{"formula": "osbornite (titanium nitride)", "xc": "GGA-PBEsol", "remark": "without LO-TO splitting", "highest Γ-point phonon frequency [cm-1]": 535}
{"formula": "ordered InP0.5As0.25Sb0.25", "sg": "P-4m2", "case": "under biaxial strain of -0.75% in the (001) plane", "xc": "GFN1-xTB (tight binding)", "remark": "without LO-TO splitting", "highest Γ-point phonon frequency [cm-1]": 338}
{"formula": "CsCl-type FeTi", "case": "pressure: 8 GPa", "xc": "MACE-MPA-0 (machine-learned potential)", "V/N [Å^3/atom]": 12.4, "experiment": "FeTi (Pm-3m) at ambient pressure: volume = 13.18 Å³/atom (diffraction)"}
{"formula": "Fe2Ni3", "sg": "R-3m", "case": "under biaxial strain of +0.75% in the (0001) plane", "xc": "GGA-PBEsol", "V/N [Å^3/atom]": 10.8}
{"formula": "WMoTe4", "sg": "P-6m2", "case": "at 6 GPa", "xc": "DFT-LDA", "calculated VBM–CBM gap [eV]": 0.40}
{"formula": "CN2VZr2", "sg": "I4mm", "xc": "MACE-MPA-0 (machine-learned potential)", "bulk modulus B_0 [GPa]": 233}
{"formula": "GeMnNiRu", "sg": "F-43m", "case": "constrained to the MnCoNiGe lattice", "xc": "GGA-PBEsol", "net spin moment [μB per atom]": 1.01}
{"formula": "F12MgMn3Na4", "sg": "Cmmm", "xc": "r2SCAN meta-GGA", "calculated E_g sampled on the k-grid (possibly larger than the full-zone gap, set to 0 when less than 0.1 eV) [eV]": 1.66}